Simulation summary

tetragonal Pb₂TiSnO₆ [P4/mmm, #123]; PBEsol+U; bulk modulus: 177 GPa
monoclinic Y₃Ag₃Al₈ [C2/m, #12], Zn_Al (5-fold site), 1 in every 16 substituted; r2SCAN; DOS within ~0.4 eV of EF: 0.293 states/eV per atom
trigonal Cs₃F₂Cl (101̄0) [P3̄m1, #164], 3.8-Å-thick slab; HSE06; average distance from each atom to its closest neighbor: 2.735 Å; separation of the film's two opposite outermost atomic planes: 3.534 Å; minimum nearest-neighbour distance: 2.549 Å
AlSb (aluminum antimonide); PET-MAD-S 1.6 (machine-learned potential); shear modulus (VRH average): 26.04 GPa; Hill Young's modulus EH: 66.69 GPa; C11: 73.33 GPa; C12: 39.38 GPa; C44: 34.68 GPa; Poisson's ratio from the Hill-averaged bulk and shear moduli: 0.281 [measured: shear modulus 31.9 GPa, Young's modulus 79.4 GPa (zincblende, isotropic polycrystal average), C11 87.69 GPa (zinc blende, 300 K), C12 44.27 GPa (single crystal, 300 K), C44 40.7 GPa (cubic), Poisson's ratio 0.268 (isotropic average of measured elastic constants)]
rhombohedral BaPdAg₂Ga₄ (101̄0) [R3̄m, #166], 6.3-Å-thick slab; PBEsol; DOS within ~0.2 eV of EF: 0.416 states/eV per atom
tetragonal Mg₄Pt₅Cu (101) [P4/mmm, #123], 11.6-Å-thick slab; r2SCAN; surface energy per unit area: 1.9 J/m^2
orthorhombic silver indium selenide (010), 17.1-Å-thick slab; PBEsol+D3 (remark: doubtful: it includes the strain energy of another functional's geometry); surface energy per unit area: 0.5 J/m^2
orthorhombic Pb₃S₂Se (100) [Immm, #71], 6.3-Å-thick slab; PET-OMat-S (machine-learned potential); surface energy per unit area: 0.5 J/m^2
monoclinic ordered Hf₀.₅Zr₁.₅NiGeSi [Cm, #8]; SevenNet-l3i5 (machine-learned potential); mean atomic volume: 16 Å³ per atom
YSeO3F [P21/m], (010) surface, 14.0 Å film; HISS; calculated energy band gap: 6.2 eV
orthorhombic TiW₂NbO₈ [Imm2, #44]; PBEsol; E_f: -2.4 eV/atom
hexagonal Cu₅Al (101̄0) [P6̄2m, #189], 11.5-Å-thick slab; PBEsol; work function Φ: 4.5 eV
tetragonal CaMgIn [I4/mmm, #139], neutral Hᵢ, 30-atom host supercell, chemical potentials taken from the elemental phases; MACE-MPA-0 (machine-learned potential); formation energy E_f: -0.3 eV
tetragonal Rh₂Pt (001) [I4/mmm, #139], 11.5-Å-thick slab; rev-vdW-DF2; DOS within ~0.2 eV of EF: 1.825 states/eV per atom
monoclinic CuHgInTe₃ (010) [Cm, #8], 11.1-Å-thick slab; PBEsol; surface energy per unit area: 0.3 J/m^2
rhombohedral AgSn₂Sb (112̄0) [R3̄m, #166], 4.2-Å-thick slab; PET-OMat-S (machine-learned potential); surface energy per unit area: 0.3 J/m^2